DFT results

Crystal, Space group, Case, measured, Theory, Remark, Mean atomic volume [Å³/atom]
HfZrTi2Pd4Cu4In4, I-42m, -, -, r2SCAN meta-GGA, -, 16.4
CeSF, P4/nmm, -, volume = 18.58 Å³/atom (diffraction), PET-OMat-S (machine-learned potential), -, 18.4
BaCaZnSe3, P1, P1 order with 67% unlike pairs, -, r2SCAN meta-GGA, -, 28.8
ordered In2S0.5Se2.5, C2/m, -, -, PET-OMAD-S (machine-learned potential), -, 24.9
Si2CGe, C2/m, -, -, r2SCAN meta-GGA, doubtful: a label or description may not fit the structure that was computed, 16.3
NiAg8In5, Amm2, pressure: 20 GPa, -, PET-OMAD-S (machine-learned potential), -, 15.5
C7H10N2O2, P-1, pressure: 2 GPa, "C7H10N2O2 (P-1) at ambient pressure: volume = 8.66 Å³/atom (150 K, diffraction)", rVV10, -, 7.5
Zr4Se2TeS5, Cm, -, -, DFT-LDA, -, 23.0
Co6Fe3Al2In, Immm, -1.5% axial strain in the [100] direction, -, r2SCAN meta-GGA, -, 11.8
Ba2Ir3Pt, C2/m, -, -, r2SCAN meta-GGA, -, 20.6
Pb7Se3Te4, R-3m, -1.6% axial strain in the [0001] direction, -, PET-OMAD-S (machine-learned potential), -, 31.1
WNi7, I4/mmm, -, -, DFT (PBEsol), -, 11.0
PbMoF6, P312, +3% axial strain in the [0001] direction, -, DFT (PBEsol), -, 16.8
NaLaIn2I6, R3, -, -, DFT (PBEsol), -, 43.1
La5SbBi4, I4/m, -, -, MACE-MPA-0 (machine-learned potential), -, 36.8
Al5BP6, C2/m, -, -, SevenNet-0 (machine-learned potential), -, 15.3